hafnium tantalum oxide (HfTa$_3$O$_8$) [#71], at 3 GPa by GGA-PBE => density of states within about 0.4 eV of the Fermi level 0.422 states/eV per atom
InGaPAs [#160] by rSCAN (remark: doubtful: so small a gap may close between the k-points) => calculated band gap 0.07 eV
Cu2Sb-type MnAlGe, -3% uniaxial strain along [001], other dimensions held by GGA-PBEsol => magnetic moment 0.55 μB per atom; vs experimental value: unstrained MnAlGe (Cu2Sb type, P4/nmm): saturation moment per atom 0.567 μB
sodium niobium sulfide (Na$_3$NbS$_4$) [#215] by SevenNet-l3i5 (machine-learned potential) => lowest optical phonon at the zone centre (negative if imaginary) 42.23 cm⁻¹
alpha-PbO2-type GeO$_2$ by GGA-PBEsol => volume 9.2 Å³ per atom; vs experimental value: GeO2 (P42/mnm): volume 9.22 Å³/atom (diffraction)
BeSnO2 [I-42d] by GGA-PBEsol => electron effective mass 0.46 electron masses
scandium gallium aluminum nitride (ScGaAlN$_3$) [#107], -3% biaxial strain in the (001) plane by GGA-PBEsol (remark: without LO-TO splitting) => highest zone-center phonon 685 cm⁻¹
lead tin chloride (PbSnCl$_6$) [#51] by optB88-vdW => formation energy -1.01 eV per atom
W2Mo2S3Se5 [P3m1], +1.5% biaxial strain in the (0001) plane, other dimensions held by GFN1-xTB (tight binding) => electron effective mass 0.89 electron masses
intermetallic MnFePtNi [#99], -1.5% biaxial strain in the (100) plane by LDA => density of states within about 0.4 eV of the Fermi level 1.029 states/eV per atom, largest spin moment on one atom 2.741 μB, energy relative to the unstrained cell 7.891 meV/atom, mean in-plane stress, positive in tension -7.013 GPa
HfMoSe4, sheet, on the lattice of VMoSe4 by HSE => calculated band gap 0.00 eV
ordered Zr$_{0.5}$Ti$_{0.5}$Ge [#51] by PET-OMat-S (machine-learned potential) (remark: without LO-TO splitting) => highest zone-center phonon 277 cm⁻¹
Sn$_2$Ge$_3$SiN$_8$ [#5] by PBE+D3 => calculated smallest direct gap 1.271 eV
intermetallic Mn$_2$NiAuBi$_2$ [#160] by PET-OMat-S (machine-learned potential) => shear modulus (Hill average) 23.20 GPa, Young's modulus (Hill average) 63.10 GPa, elastic constant C11 104.4 GPa, elastic constant C12 60.75 GPa, elastic constant C13 58.52 GPa, elastic constant C33 112.1 GPa
HfSiC$_2$ [#156] by GGA-PBEsol => elastic constant C13 105.9 GPa, elastic constant C33 374.8 GPa, elastic constant C44 8.22 GPa, Poisson's ratio (Hill average) 0.388
ordered GaTe$_{0.5}$Se$_{0.5}$ [#160], -1.2% biaxial strain in the (0001) plane by r2SCAN+D3(BJ) => energy relative to the unstrained cell 2.892 meV/atom, mean in-plane stress, positive in tension -1.310 GPa
hafnium zirconium titanium nitride (HfZrTiN$_3$) [#156] by GGA-PBE (remark: doubtful: it includes the strain energy of another functional's geometry) => formation energy -1.90 eV per atom
SbAlNP [#156] by PET-OMAD-S (machine-learned potential) => formation energy -0.03 eV per atom
MgCd3Zn3O7 [Cm], -0.8% uniaxial strain along [001] by GGA-PBE => longest distance from Zn to its first shell of neighbours 2.027 Å, mean transverse strain 0.252 %
tantalum niobium nitride (TaNbN) [#156] by GGA-PBEsol => lattice constant a 3.097 Å, lattice constant c 4.810 Å, density 11.97 g/cm³, mean distance to the nearest neighbour 2.153 Å, shortest distance from N to its first shell of neighbours 2.149 Å, longest distance from N to its first shell of neighbours 2.160 Å
CuSn [P63/mmc], on the lattice of AuSn by GGA-PBEsol => elastic Debye temperature 194.5 K
V$_6$PN$_2$ [#162], P-31m order with 67% unlike pairs by LDA => calculated band gap 0.00 eV
tin lead silicide (Sn$_6$PbSi$_3$) [#8], -4.5% uniaxial strain along [100] by r²SCAN => volume 29.9 Å³ per atom
MoTe$_4$Br [#2], at 1 GPa by GGA-PBE (remark: doubtful) => hole mass (harmonic mean over directions) 0.884 m_e
lithium gallium oxide (LiGaO$_2$) [#65] by GGA-PBE => volume 11.6 Å³ per atom; vs experimental value: LiGaO2 (Pna21): volume 10.75 Å³/atom (diffraction)
magnesium scandium aluminum oxide (MgScAlO$_4$) [#160], -0.8% uniaxial strain along [11-20] by GGA-PBE => volume 11.1 Å³ per atom
indium gallium selenide (In$_5$GaSe$_6$), free-standing 2D crystal, +4.8% biaxial strain in its plane by TPSS => ionization energy 5.80 eV
Mg$_2$GeO$_2$Se$_2$ [#8], -1.5% uniaxial strain along [010] by PET-OMAD-S (machine-learned potential) => volume 19.7 Å³ per atom
magnesium vanadium oxide (MgV$_2$O$_6$) [#12] by GGA-PBEsol => lattice constant a 9.872 Å, lattice constant b 3.461 Å, lattice constant c 7.001 Å, density 3.116 g/cm³, mean distance to the nearest neighbour 1.737 Å, β of the conventional cell 98.07 °; vs experimental value: a = 9.296, b = 3.5, c = 6.741 Å (monoclinic brannerite-type, powder XRD, on the paper's own axes)
cobalt nickel silicide (CoNiSi$_4$) [#166], +1.5% uniaxial strain along [0001] by MACE-MPA-0 (machine-learned potential) => energy relative to the unstrained cell 2.062 meV/atom, uniaxial stress, positive in tension 3.275 GPa
indium gallium aluminum oxide (In$_2$GaAlO$_6$) [#8], +1% biaxial strain in the (001) plane by SevenNet-0 (machine-learned potential) => volume 12.2 Å³ per atom
magnesium zinc oxide (Mg$_6$ZnO$_7$) [#166], -0.5% biaxial strain in the (11-20) plane by GGA-PBE => volume 9.6 Å³ per atom